First-principles data

Q: What does HSE06 give for CaSeO₃ [Pnma, #62]?
A: The theoretical band gap is 5.65 eV.

Q: What does r²SCAN give for ZrTaNi₆ [P6̄m2, #187]?
A: The theoretical band gap is 0.00 eV.

Q: What does HSE06+D3 give for Li₃RhH₄ [Cmcm, #63]?
A: The theoretical band gap is 0.92 eV.

Task: estimate the r2SCAN+U result for NiMnTiO₄ [P4₃22, #95].
Answer: theoretical band gap 2.40 eV

Q: What does r²SCAN give for WRu₄Ga₃ [R3̄m, #166]?
A: The theoretical band gap is 0.00 eV.

Q: What does HSE06 give for Ag₃SnTe₃ [P2₁/c, #14]?
A: The theoretical band gap is 0.86 eV.

Q: What does r²SCAN give for Li₂SiO₃ [Cmc2₁, #36]?
A: The theoretical band gap is 6.07 eV.

Task: estimate the HSE06 result for LaOS [Cmce, #64].
Answer: theoretical band gap 2.50 eV
In the lab, it shows an optical gap of 2.56 eV (the onset of absorption within the sulphur pairs, at an unstated temperature, by diffuse reflectance, on a powder).

Task: estimate the evGW0 result for CaMg(AsO4)F [C2/c].
Answer: theoretical band gap 8.20 eV

Task: estimate the TASK result for Li₂SrSiO₄ [I4̄2m, #121].
Answer: theoretical band gap 7.77 eV

Task: estimate the HSE06 result for Y₂CSe [R3̄m, #166].
Answer: theoretical band gap 0.36 eV

Q: What does HSE06 give for ZnSnSbAs [Cc]?
A: The theoretical band gap is 0.52 eV.